First-principles data

Within r2SCAN+D3(BJ), monoclinic C12H32N2S9 in C2 (remark: without LO-TO splitting) is found to have a top zone-centre optical mode of 3400 cm-1.
trigonal CsKNaSb in P-3m1 was studied in GGA-PBEsol (remark: without LO-TO splitting), where its top zone-centre optical mode equals 153 cm-1.
hexagonal Sr2Au2PAs in P-6m2 was studied in MACE-MPA-0 (machine-learned potential) (remark: without LO-TO splitting), where its top zone-centre optical mode equals 176 cm-1.
orthorhombic Ba3Sr3Zn2CdGe3 in Imm2 was studied in PET-OMAD-S (machine-learned potential) (remark: without LO-TO splitting), where its top zone-centre optical mode equals 122 cm-1.
tetragonal NbW4Cr5 in P4/mmm was studied in GGA-PBEsol (remark: without LO-TO splitting), where its top zone-centre optical mode equals 332 cm-1.
Within PET-OMat-S (machine-learned potential), hexagonal Zr3Ti3Sn2Pb in P-62m (remark: without LO-TO splitting) is found to have a top zone-centre optical mode of 257 cm-1.
Within GGA-PBEsol, tetragonal TlSe in I4/mcm (remark: without LO-TO splitting) is found to have a top zone-centre optical mode of 190 cm-1.
rhombohedral IrZn2Cu4 in R3m was studied in PET-OMat-S (machine-learned potential) (remark: without LO-TO splitting), where its top zone-centre optical mode equals 244 cm-1.
tetragonal Sc2Hf2CoIrCu2 in P-4m2 was studied in PET-OMat-S (machine-learned potential) (remark: without LO-TO splitting), where its top zone-centre optical mode equals 245 cm-1.
HfSiSe in P4/nmm was studied in r²SCAN (remark: without LO-TO splitting), where its top zone-centre optical mode equals 339 cm-1.
Within r2SCAN+D3(BJ), monoclinic C10H8Br2Fe in P2_1 (pressure: 2 GPa) (remark: without LO-TO splitting) is found to have a top zone-centre optical mode of 3272 cm-1. Experimentally, C10H8Br2Fe (P21) at ambient pressure has a highest zone-centre phonon of 3110 cm⁻¹ (powder, 295 K, FTIR in KBr pellet).
trigonal RbAgSiCl6 in P312 was studied in LDA (remark: without LO-TO splitting), where its top zone-centre optical mode equals 422 cm-1.
rhombohedral AsAt3 in R-3 was studied in vdW-DF2 (remark: without LO-TO splitting), where its top zone-centre optical mode equals 155 cm-1.
Within r2SCAN+D3(BJ), monoclinic C10H4Cl4N2O2 in C2/c (remark: without LO-TO splitting) is found to have a top zone-centre optical mode of 3179 cm-1.
Sr2LuInTe4 in P2/m was studied in PET-OMat-S (machine-learned potential) (remark: without LO-TO splitting), where its top zone-centre optical mode equals 143 cm-1.
Within GFN1-xTB (tight binding), trigonal GeC in P3m1 (pressure: 10 GPa) (remark: without LO-TO splitting) is found to have a top zone-centre optical mode of 738 cm-1.
Within GFN1-xTB (tight binding), MgIr8 in I4/mmm (remark: without LO-TO splitting) is found to have a top zone-centre optical mode of 187 cm-1.
cubic KVN2 in Fd-3m was studied in PET-MAD-S 1.6 (machine-learned potential) (remark: without LO-TO splitting), where its top zone-centre optical mode equals 1091 cm-1.
cubic InF3 in Pm-3m was studied in GGA-PBEsol (remark: without LO-TO splitting), where its top zone-centre optical mode equals 542 cm-1.
monoclinic Ta5Sb in P2/m was studied in SevenNet-l3i5 (machine-learned potential) (remark: doubtful: it relaxed to a cell whose proportions differ from the given one's by over 8%; without LO-TO splitting), where its top zone-centre optical mode equals 163 cm-1.
Ge2SnTe4 in C2/m was studied in PET-MAD-S 1.6 (machine-learned potential) (remark: without LO-TO splitting), where its top zone-centre optical mode equals 191 cm-1.
Within GGA-PBEsol, tetragonal TaPd2Cu in I4/mmm (remark: without LO-TO splitting) is found to have a top zone-centre optical mode of 226 cm-1.
Cu5Ni3 in Cmmm was studied in SevenNet-0 (machine-learned potential) (remark: without LO-TO splitting), where its top zone-centre optical mode equals 252 cm-1.
tetragonal Ta4Nb3W in P4/mmm was studied in PET-MAD-S 1.6 (machine-learned potential) (remark: without LO-TO splitting), where its top zone-centre optical mode equals 175 cm-1.